compound; space group; system; method; remark; result; measured
HfPtS4; C2/m; -; PBE+D3(BJ); -; hole effective mass (harmonic mean over directions) 0.942 m_0; -
Sc5InN6; C2/m; -; LDA; -; hole effective mass (harmonic mean over directions) 0.566 m_0; -
ZnC2S4; P21/c; uniaxial [001] strain of -1.5%; LDA; -; near-Fermi-level density of states (DOS, window half-width ≈ 0.4 eV) 0.250 states/eV per atom; -
InAuSb2; P3m1; -; PBE; -; "crystal density 7.030 g/cm^3; average nearest-neighbor distance 2.742 Å; lattice parameter a 4.383 Å; length of lattice vector c 7.884 Å; average nearest-neighbor distance at the 4-coordinate Au site 2.717 Å"; -
GeSn2N4; Pm; -; PBE; -; theoretical minimum direct band gap 0.529 eV; -
Ti2Ta2NbVC6; Amm2; -3% uniaxial strain along [001]; r2SCAN; -; average volume per atom 10.3 Å3/atom; -
tellurium dibromide (TeBr2); P42/mnm; under 1 GPa; r²SCAN+D3(BJ); -; electron effective mass 0.48 m_0; -
Cd2SSe; P3m1; constrained to the Hg2SSe lattice; PBE; -; "Voigt–Reuss–Hill shear modulus 16.36 GPa; Young's modulus (Voigt–Reuss–Hill average) 43.36 GPa; elastic stiffness c11 64.31 GPa; elastic stiffness c12 32.50 GPa; elastic stiffness c13 26.35 GPa"; -
Ga2PAs; Cm; uniaxial [100] strain of -1.5%; WC; -; "E(ε) − E(0) 1.818 meV per atom; axial stress under uniaxial loading (tensile positive) -1.774 GPa"; -
BaCdAsF; P4/nmm; -; PBEsol; -; "lattice parameter a 4.379 Å; length of lattice vector c 9.411 Å; crystal density 6.326 g/cm^3; average nearest-neighbor distance 2.698 Å; shortest Ba–neighbor distance in the first coordination shell 2.629 Å; maximum first-shell Ba–neighbour separation r_max 2.629 Å"; a = 4.401 Å (powder)
wurtzite zinc sulphide; -; -2.4% (0001) biaxial strain; PBE; -; static dielectric constant κ 8.8; unstrained ZnS (F-43m): static permittivity 8.9 (300 K, oscillator fit to infrared reflectivity)
Bi5Sb3; R3m; uniaxial [11-20] strain of -0.8%; r²SCAN+D4; -; "E(ε) − E(0) 0.367 meV per atom; axial stress under uniaxial loading (tensile positive) -0.458 GPa"; -
FeCoPt; Imm2; uniaxial [010] strain of +1%; PBEsol; -; theoretical energy gap 0.00 eV; -
MoCoSi; F-43m; -; optB88-vdW; -; theoretical energy gap 0.00 eV; -
Ag3In; Cmmm; -; PBEsol; -; near-Fermi-level density of states (DOS, window half-width ≈ 0.2 eV) 0.302 states/eV per atom; -
PdNiSi; F-43m; -; LDA; -; frequency of the lowest Γ-point optical mode (negative values denote imaginary frequencies) 216.7 cm⁻¹; -
zinc-blende SiGe; F-43m; -; GFN1-xTB (tight binding); -; "polycrystalline longitudinal sound velocity 5.970 km/s; polycrystalline transverse sound velocity 3.298 km/s; ΘD (elastic) 383.9 K"; -
TaNbN2; P3m1; -; SevenNet-0 (machine-learned potential); without LO-TO splitting; highest phonon wavenumber at q = 0 (without LO–TO splitting) 641 cm⁻¹; -
WMoC2; P63/mmc; +1.5% (0001) biaxial strain, out-of-plane dimension fixed; PBEsol; -; "average nearest-neighbor distance 2.205 Å; shortest W–neighbor distance in the first coordination shell 2.224 Å; maximum first-shell W–neighbour separation r_max 2.224 Å"; -
silica (SiO2); P6222; uniaxial [0001] strain of -0.5%; r2SCAN; -; average strain perpendicular to the loading direction 0.208 %; -
CSi3O8; C2/m; -; r2SCAN; -; "crystal density 4.079 g/cm^3; average nearest-neighbor distance 1.654 Å; lattice parameter a 8.506 Å; b lattice parameter 5.109 Å; length of lattice vector c 4.202 Å; conventional-cell β 91.64 °"; -
CaZrIr6Si4; P6/mmm; -; PET-OMAD-S (machine-learned potential); -; average volume per atom 15.7 Å3/atom; -
Y2InGaO6; R3; under 12 GPa; r2SCAN; -; "lattice parameter a 5.438 Å; length of lattice vector c 14.09 Å; crystal density 6.329 g/cm^3; average nearest-neighbor distance 2.032 Å; shortest O–neighbor distance in the first coordination shell 1.960 Å; maximum first-shell O–neighbour separation r_max 2.361 Å"; -
In3P2As; C2221; -; GFN1-xTB (tight binding); -; average volume per atom 27.0 Å3/atom; -
YSc2N3; Cmcm; uniaxial [010] strain of -0.75%; PBE; without LO-TO splitting; highest phonon wavenumber at q = 0 (without LO–TO splitting) 599 cm⁻¹; -
Ta3Nb4N7; C2/m; -; PBEsol; -; enthalpy of formation -1.17 eV atom⁻¹; -
AuLuSSe; R3m; -; PBE+D3; -; near-Fermi-level density of states (DOS, window half-width ≈ 0.2 eV) 0.029 states/eV per atom; -
HfRuN2; P-6m2; -; PBE; -; enthalpy of formation -0.17 eV atom⁻¹; -
FeCoPtNi; Pmmm; uniaxial [010] strain of -1%; PBEsol; -; average volume per atom 11.9 Å3/atom; -
Zn2TeSe; P-4m2; -; RPBE; -; average volume per atom 28.5 Å3/atom; -
MnZn; Pm-3m; +2% (110) biaxial strain; WC; -; theoretical energy gap 0.00 eV; -
manganese disilicide (MnSi2); I4/mcm; -; r2SCAN; -; average volume per atom 12.3 Å3/atom; -